DFT results

* alpha-hafnium nitride bromide: GW (G0W0@PBE) calculated minimum direct band gap 3.374 eV
* CdGeBr6 (space group R3, No. 146), keeping the CdSnBr6 lattice: PBE0@PBE calculated minimum direct band gap 3.153 eV
* BaSrMg4Bi4 intermetallic (space group P-3m1, No. 164), uniaxially strained by +2.4% along [1-100]: HSE06@PBE calculated minimum direct band gap 0.887 eV
* WMoS2Se2 (space group Cm), +1.6% uniaxial strain along [010], other dimensions held: HSE06@PBE calculated minimum direct band gap 1.826 eV [experimental value: WMoS2Se2 (alloy, P63/mmc): optical gap 1.74 eV (nanostructure, UV-Vis absorbance)]
* hafnium silicate (HfSiO4) (space group Cmmm, No. 65): PBE0 calculated minimum direct band gap 4.321 eV
* paraelectric SnPS3: HSE06@PBE calculated minimum direct band gap 2.594 eV
* Mg4Zn3O7 (magnesium zinc oxide) (space group R3m, No. 160): PBE calculated minimum direct band gap 2.410 eV
* LuInGa2O6 (lutetium indium gallium oxide) (space group P-3m1, No. 164), -1% equibiaxial strain in (0001): HSE06@PBE calculated minimum direct band gap 4.062 eV
* InGaO3 (indium gallium oxide) (space group R-3, No. 148), uniaxially strained by +0.5% along [1-100]: PBEsol calculated minimum direct band gap 1.831 eV [experimental value: unstrained InGaO3 (β-Ga2O3 type, C2/m): band gap 3.3 eV (approximate)]
* Pb2HfSnO6 (lead hafnium tin oxide) (space group Fm-3m, No. 225), 4.5 GPa: PBE calculated minimum direct band gap 2.595 eV
* alumina (Al2O3) (space group Pna2_1, No. 33): PBE calculated minimum direct band gap 4.830 eV [experimental value: Al2O3 (α, R-3c): band gap 8.8 eV (300 K)]
* Al6As2PSb3 (space group P31m, No. 157): HSE06 calculated minimum direct band gap 0.896 eV
* LaYAl2O6 (lanthanum yttrium aluminum oxide) (space group R32, No. 155), uniaxially strained by -1% along [0001]: TPSS calculated minimum direct band gap 4.712 eV
* W2MoSnS8 (tungsten molybdenum tin sulfide) (space group P-6m2, No. 187): GFN1-xTB (tight binding) (remark: doubtful: it relaxed to a cell whose proportions differ from the given one's by over 8%) calculated minimum direct band gap 1.000 eV
* SiGe (space group P3m1, No. 156), -0.75% equibiaxial strain in (0001): r²SCAN0 calculated minimum direct band gap 2.764 eV
* Mo2S3Se (space group Pmm2), +3.6% biaxial strain in the (010) plane, other dimensions held: LDA calculated minimum direct band gap 0.849 eV
* Mg2GeSiO6 (space group Cc), +3.6% uniaxial strain along [010]: PBE+D3 calculated minimum direct band gap 3.790 eV
* HfTiZr2S8 (hafnium titanium zirconium sulfide) (space group C222, No. 21): r2SCAN calculated minimum direct band gap 0.376 eV
* rock-salt calcium selenide (space group Fm-3m, No. 225), [001], [110] shear strain component = +2.25%: B3PW91 calculated minimum direct band gap 4.406 eV [experimental value: unstrained CaSe (NaCl structure, Fm-3m): smallest direct gap 4.9 eV (2 K, at X)]
* Ge3Sn3N8 (space group R3): GLLB-SC calculated minimum direct band gap 1.452 eV
* Ge2SSe (space group Pmn21), +3% biaxial strain in the (010) plane: r2SCAN calculated minimum direct band gap 1.460 eV [experimental value: unstrained Ge2SSe (alloy, Pnma): smallest direct gap 1.38 eV (polarised absorption and photoreflectance)]
* TaNbN2 (tantalum niobium nitride) (space group Imm2, No. 44): rev-vdW-DF2 calculated minimum direct band gap 0.606 eV
* Al6PAs4Sb (space group R3, No. 146): HSE06 calculated minimum direct band gap 2.229 eV
* Zn3S2Te (space group P3m1, No. 156): PBE0 calculated minimum direct band gap 2.064 eV
* calcite-type gallium borate, -3% equibiaxial strain in (0001): PBE0@PBE calculated minimum direct band gap 6.769 eV
* GaBNP (space group P-6m2), -0.5% biaxial strain in the (0001) plane: PBE+D3(BJ) calculated minimum direct band gap 0.824 eV
* Zr2HfO6 (zirconium hafnium oxide) (space group I4/mmm, No. 139), 4.5 GPa: PBEsol calculated minimum direct band gap 3.674 eV
* Sc3InN4 (scandium indium nitride) (space group Cmmm, No. 65), -1.2% equibiaxial strain in (001): LDA calculated minimum direct band gap 0.556 eV
* bismuth sulfide (Bi2S3) (space group R-3m, No. 166), keeping the Bi2Se3 lattice: GW (G0W0@PBEsol) calculated minimum direct band gap 1.170 eV [experimental value: Bi2S3 (Pnma): smallest direct gap 1.7 eV (electrodeposited film)]
* Hf2N2O (space group Cc, No. 9): HSEsol calculated minimum direct band gap 3.485 eV
* andalusite (Al2SiO5): HSE06@PBE calculated minimum direct band gap 6.668 eV [experimental value: band gap 9.2 eV (andalusite, 300 K, normal-incidence specular reflectance)]
* Sr2BiTaO6 (space group Pmm2), on the lattice of Ba2BiTaO6: PBEsol calculated minimum direct band gap 2.122 eV